When AlF8InMg2 (C2/m) is calculated with DFT (r2SCAN), the bulk over shear modulus is 1.38, the longitudinal sound speed is 4.59 km/s, the transverse sound speed is 2.79 km/s, the mean sound speed is 3.08 km/s, the Debye temperature is 384 K and the minimum lattice thermal conductivity is 0.99 W/(m K).
When K2B4O5(OH)4·H2O (P-1) is calculated with DFT (r2SCAN), the distance to the next valence band is 0.00 eV.
When AuBTi (Cmcm) is calculated with DFT (r2SCAN), the quadrupole coupling size (B) is 0.505 MHz and the highest NQR line (B) is 0.269 MHz.
When Sc4Mn4Si7 (I4/mmm) is calculated with DFT (r2SCAN), the largest spin moment within a sphere is 2.35 μB and the best other order less best altermagnet is -70 meV per magnetic atom.
When IrMgNbZn (F-43m) is calculated with r2SCAN shifted to the HSE06 gap, the direct absorption at 589 nm is 76 per μm and the efficiency of an ideal solar cell 0.5 μm thick by direct absorption is 21.7 %.
When CdLuRbSe3 (Cmcm) is calculated with r2SCAN+rVV10, the electron effective mass is 0.28 m_e.
We ran r2SCAN shifted to the HSE06 gap on Fe2OTe3Zn2 (P-4m2) and found that its refractive index at 589 nm (across c) is 3.35 and its refractive index at 589 nm (along c) is 3.66.
We ran DFT (r2SCAN) on As2Co2K (I4/mmm) and found that its formation energy is -0.37 eV/atom.
When SrAu3Al4 (P4/mmm) is calculated with DFT (r2SCAN), the reflectance (450 nm) is 34 %, the reflectance (550 nm) is 60 %, the reflectance (633 nm) is 74 % and the reflectance (650 nm) is 75 %.
We ran r2SCAN+U on CrF3O (P41) and found that its energy above hull is 165 meV/atom and its density is 3.53 g/cm³.
We ran DFT (r2SCAN) on F12Li3Mg4Tl (Im-3) and found that its nearest neighbours (Li–F) is 2.00 Å, its nearest neighbours (Mg–F) is 2.01 Å and its nearest neighbours (Tl–F) is 2.76 Å.
We ran DFT (r2SCAN) on Au2BaF8 (I422) and found that its volume is 18.4 Å³/atom. Experimentally, Au2BaF8 (I-4) has a volume of 16.55 Å³/atom (diffraction).
When K2S6Sn2U (C2/m) is calculated with r2SCAN+rVV10, the volume is 28.2 Å³/atom.
We ran DFT (r2SCAN) on ordered LaGe0.25Si0.75 (Pmm2) and found that its nearest neighbours (Si–Si) is 2.51 Å, its nearest neighbours (Ge–Si) is 2.57 Å, its nearest neighbours (La–Ge) is 3.16 Å and its nearest neighbours (La–Si) is 3.16 Å.
We ran r2SCAN+rVV10 on Cs2Cu2NbTe4 (C222) and found that its mean Bader charge (Cs) is 0.75 e, its mean Bader charge (Cu) is 0.17 e, its mean Bader charge (Nb) is 1.21 e and its mean Bader charge (Te) is -0.76 e.
When HLuO2 (P21/m) is calculated with DFT (r2SCAN), the formation energy is -2.84 eV/atom.